At the TASK level, Ga3AlP2SbAs (P1) shows a calculated band gap of 1.1 eV. According to MS-PBEl, As2CrZr6 (P-62m) has a calculated band gap of 0.0 eV. According to DFT-HSE06, Co4In3Zn (P4/mmm) has a calculated band gap of 0.0 eV. According to HSE12s, Ag2Co2In3Sb3 (P3m1) has a calculated band gap of 0.0 eV. According to DFT (LDA), CSe2 (carbon diselenide) (Cmce) (at 2 gigapascals) has a calculated band gap of 1.2 eV. According to DFT-HSE06, InBr (indium(I) bromide) (Pm-3m) has a calculated band gap of 1.6 eV. Experimentally, InBr (Cmcm) has a band gap of 2.13 eV (single crystal, 2 K, wavelength-modulated absorption). According to r2SCANh, PtS8TiZr2 (P2/m) (uniaxially strained by +3.6% along [010]) has a calculated band gap of 1.1 eV. At the HSE06+D3 level, SbSe2 (C2/m) (-2% isotropic strain within the (001) plane) shows a calculated band gap of 1.2 eV. According to r2SCAN+D3(BJ), Ge2H8NO2P (P21/c) has a calculated band gap of 3.7 eV. According to HSE06+D3, YOBr (yttrium oxybromide) (P4/nmm) has a calculated band gap of 5.8 eV. At the DFT-HSE06 level, Al2B2P3Sb (R3m) shows a calculated band gap of 1.2 eV. At the DFT-HSE06 level, Fe3Ni2Pt (Pmma) shows a calculated band gap of 0.0 eV.